{"formula": "AsPN2Cl4", "sg": "Cm", "xc": "PBE+D3(BJ)", "cell length a [angstrom]": 6.662, "b-axis lattice constant [angstrom]": 11.50, "c-axis lattice parameter [angstrom]": 4.975, "crystallographic density Dx [g/cm3]": 2.401, "nearest-neighbor distance averaged over all atoms [angstrom]": 1.867, "angle between the a and c axes of the conventional cell [°]": 90.37}
{"formula": "Hf1 O6 Sn1 Zn2", "sg": "R3", "case": "-1.2% biaxial strain in the (11-20) plane", "xc": "PBEsol", "cell length a [angstrom]": 5.239, "c-axis lattice parameter [angstrom]": 14.02, "crystallographic density Dx [g/cm3]": 7.749, "nearest-neighbor distance averaged over all atoms [angstrom]": 1.994, "shortest center-to-vertex distance in the O coordination polyhedron [angstrom]": 1.973, "maximum first-shell bond length around oxygen [angstrom]": 2.330}
{"formula": "Na1 O8 Ta3", "sg": "Pmmn", "case": "-2.4% uniaxial strain along [010]", "xc": "PBEsol", "cell length a [angstrom]": 3.810, "b-axis lattice constant [angstrom]": 8.554, "c-axis lattice parameter [angstrom]": 10.42, "crystallographic density Dx [g/cm3]": 6.784, "nearest-neighbor distance averaged over all atoms [angstrom]": 1.903, "shortest center-to-vertex distance in the Ta coordination polyhedron [angstrom]": 1.771}
{"formula": "δ′-niobium nitride", "xc": "PBE", "cell length a [angstrom]": 2.982, "c-axis lattice parameter [angstrom]": 5.567, "crystallographic density Dx [g/cm3]": 8.285, "nearest-neighbor distance averaged over all atoms [angstrom]": 2.214, "experiment": "a = 2.968, c = 5.535 Å (δ', anti-NiAs type, nominal formula, NbNx); NbN (fcc, Fm-3m): density = 8.41 g/cm³ (from lattice parameter)"}
{"formula": "Cr1 Cs1 O3 Tl1", "sg": "Cmcm", "xc": "PBE+U", "cell length a [angstrom]": 5.925, "b-axis lattice constant [angstrom]": 15.25, "c-axis lattice parameter [angstrom]": 5.484}
{"formula": "As2 Ga1 In2 P1", "sg": "I-4m2", "xc": "PBE", "cell length a [angstrom]": 4.216, "c-axis lattice parameter [angstrom]": 17.94, "crystallographic density Dx [g/cm3]": 5.002, "nearest-neighbor distance averaged over all atoms [angstrom]": 2.551}
{"formula": "lithium niobate", "sg": "C2/m", "case": "+1.6% uniaxial strain along [100]", "xc": "PBEsol", "cell length a [angstrom]": 5.099, "b-axis lattice constant [angstrom]": 9.559, "c-axis lattice parameter [angstrom]": 5.046, "crystallographic density Dx [g/cm3]": 4.087, "nearest-neighbor distance averaged over all atoms [angstrom]": 1.972, "shortest center-to-vertex distance in the Li coordination polyhedron [angstrom]": 2.033, "experiment": "unstrained LiNbO3 (ilmenite, R3c): density = 4.628 g/cm³ (single crystal)"}
{"formula": "Ge1 Mg4 Ni3", "sg": "R32", "xc": "PBE", "cell length a [angstrom]": 7.077, "c-axis lattice parameter [angstrom]": 16.70}
{"formula": "La8 Te1", "sg": "P-62m", "case": "+3% biaxial strain in the (11-20) plane", "xc": "PBEsol", "cell length a [angstrom]": 9.734, "c-axis lattice parameter [angstrom]": 3.943, "crystallographic density Dx [g/cm3]": 6.549, "nearest-neighbor distance averaged over all atoms [angstrom]": 3.387, "shortest center-to-vertex distance in the Te coordination polyhedron [angstrom]": 3.223, "maximum first-shell bond length around tellurium [angstrom]": 3.943}
{"formula": "F10 K1 Ti2 V1", "sg": "Fdd2", "xc": "PBE+U", "cell length a [angstrom]": 13.49, "b-axis lattice constant [angstrom]": 16.74, "c-axis lattice parameter [angstrom]": 7.770}
{"formula": "spinel tricobalt tetrasulfide", "xc": "r2SCAN", "cell length a [angstrom]": 9.253, "crystallographic density Dx [g/cm3]": 5.115, "nearest-neighbor distance averaged over all atoms [angstrom]": 2.157, "experiment": "a = 9.42 Å (H1_1 (spinel type), diffraction), density = 4.9 g/cm³ (linnaeite, cubic)"}
{"formula": "Co1 O1 Pt1 Se1", "sg": "R3m", "case": "+2.25% uniaxial strain along [1-100]", "xc": "PBE", "cell length a [angstrom]": 3.188, "c-axis lattice parameter [angstrom]": 19.94, "crystallographic density Dx [g/cm3]": 10.07, "nearest-neighbor distance averaged over all atoms [angstrom]": 2.075, "shortest center-to-vertex distance in the Pt coordination polyhedron [angstrom]": 1.994, "maximum first-shell bond length around platinum [angstrom]": 1.994}
{"formula": "Fe6 Ge1 Si1", "sg": "P4/mmm", "xc": "PBE", "cell length a [angstrom]": 3.617, "c-axis lattice parameter [angstrom]": 7.220, "crystallographic density Dx [g/cm3]": 7.659, "nearest-neighbor distance averaged over all atoms [angstrom]": 2.537, "shortest center-to-vertex distance in the Fe coordination polyhedron [angstrom]": 2.530, "maximum first-shell bond length around iron [angstrom]": 2.580}
{"formula": "Mg1 O2 Zn1", "sg": "P3m1", "case": "P3m1 order with 50% unlike pairs", "xc": "PBE", "cell length a [angstrom]": 3.301, "c-axis lattice parameter [angstrom]": 10.39, "crystallographic density Dx [g/cm3]": 4.122, "nearest-neighbor distance averaged over all atoms [angstrom]": 1.996}
{"formula": "PtNiGe2", "sg": "Pmc21", "case": "+2.4% biaxial strain in the (001) plane", "xc": "PBE", "cell length a [angstrom]": 3.694, "b-axis lattice constant [angstrom]": 6.220, "c-axis lattice parameter [angstrom]": 5.458, "crystallographic density Dx [g/cm3]": 10.57, "nearest-neighbor distance averaged over all atoms [angstrom]": 2.438, "shortest center-to-vertex distance in the Ni coordination polyhedron [angstrom]": 2.421}
{"formula": "Co6 Eu12 In1", "sg": "Im-3", "xc": "PBE+U", "cell length a [angstrom]": 10.52}
{"formula": "Ga1 In1 O3", "sg": "R3c", "case": "+0.8% biaxial strain in the (0001) plane", "xc": "PBEsol", "cell length a [angstrom]": 5.303, "c-axis lattice parameter [angstrom]": 13.70, "crystallographic density Dx [g/cm3]": 6.940, "nearest-neighbor distance averaged over all atoms [angstrom]": 1.986, "shortest center-to-vertex distance in the In coordination polyhedron [angstrom]": 2.123, "maximum first-shell bond length around indium [angstrom]": 2.256}
{"formula": "C2 Pb1 Si1", "sg": "P3m1", "case": "-2% biaxial strain in the (0001) plane", "xc": "PBE", "cell length a [angstrom]": 3.339, "c-axis lattice parameter [angstrom]": 5.742, "crystallographic density Dx [g/cm3]": 7.769, "nearest-neighbor distance averaged over all atoms [angstrom]": 1.970, "shortest center-to-vertex distance in the Pb coordination polyhedron [angstrom]": 2.177, "maximum first-shell bond length around lead [angstrom]": 2.321}
{"formula": "Nb2 P3 Ta1", "sg": "Cm", "xc": "PBEsol", "cell length a [angstrom]": 11.77, "b-axis lattice constant [angstrom]": 3.316, "c-axis lattice parameter [angstrom]": 9.941, "crystallographic density Dx [g/cm3]": 8.199, "nearest-neighbor distance averaged over all atoms [angstrom]": 2.515, "angle between the a and c axes of the conventional cell [°]": 106.3}
{"formula": "Al5 Co1 Er1 Ho1", "sg": "R3m", "xc": "PBE", "cell length a [angstrom]": 6.130, "c-axis lattice parameter [angstrom]": 41.10}
{"formula": "C4 Hf1 Mo1 Ti2", "sg": "C2/m", "case": "+2.4% uniaxial strain along [010]", "xc": "r2SCAN", "cell length a [angstrom]": 10.28, "b-axis lattice constant [angstrom]": 3.197, "c-axis lattice parameter [angstrom]": 5.380, "crystallographic density Dx [g/cm3]": 7.981, "nearest-neighbor distance averaged over all atoms [angstrom]": 2.174, "shortest center-to-vertex distance in the Hf coordination polyhedron [angstrom]": 2.239}
{"formula": "B2 Co3 Y1", "sg": "P6/mmm", "case": "+1% biaxial strain in the (0001) plane", "xc": "PBE", "cell length a [angstrom]": 5.050, "c-axis lattice parameter [angstrom]": 2.994, "crystallographic density Dx [g/cm3]": 7.213, "nearest-neighbor distance averaged over all atoms [angstrom]": 2.227, "shortest center-to-vertex distance in the Y coordination polyhedron [angstrom]": 2.916, "maximum first-shell bond length around yttrium [angstrom]": 2.994, "experiment": "unstrained B2 Co3 Y1 (P6/mmm): a = 5.021, c = 3.025 Å (diffraction)"}
{"formula": "Bi2 S1 Te2", "sg": "R3m", "xc": "PBE+D3(BJ)", "cell length a [angstrom]": 4.265, "c-axis lattice parameter [angstrom]": 29.08, "crystallographic density Dx [g/cm3]": 7.669, "nearest-neighbor distance averaged over all atoms [angstrom]": 2.971, "experiment": "Bi2 S1 Te2 (tetradymite, R-3m): density = 7.4 g/cm³ (specific gravity of mineral)"}
{"formula": "W2Mo2Se7Te", "sg": "P3m1", "xc": "PBE+D3(BJ)", "cell length a [angstrom]": 3.303, "c-axis lattice parameter [angstrom]": 25.70, "crystallographic density Dx [g/cm3]": 8.481, "nearest-neighbor distance averaged over all atoms [angstrom]": 2.547}